Calculated properties

According to DFT-PBEsol, zeta′-Au<sub>5</sub>Sn (uniaxially strained by +0.8% along [0001]) has a length of lattice vector a of 5.053 Å, a c-axis lattice parameter of 14.59 Å, a ρ of 17.04 g/cm^3, a ⟨d<sub>NN</sub>⟩ of 2.895 Å, a minimum first-shell coordination distance d<sub>min</sub> of Sn of 2.918 Å and a maximum first-shell bond length around tin of 2.965 Å. In the lab, unstrained Au5Sn (ζ', hcp, R32) shows a density of 17.08 g/cm³. In the lab, unstrained Au5Sn (R32) shows a = 5.092, c = 14.333 Å (diffraction).

According to PET-OMAD-S (machine-learned potential), AlB<sub>2</sub>P<sub>2</sub>As in I-4m2 has a Voigt–Reuss–Hill shear modulus of 72.46 GPa, a Young's modulus E in the Hill approximation of 181.1 GPa, an elastic stiffness c11 of 222.7 GPa, an elastic stiffness c12 of 43.80 GPa, an elastic stiffness c13 of 81.82 GPa and an elastic stiffness c33 of 230.7 GPa.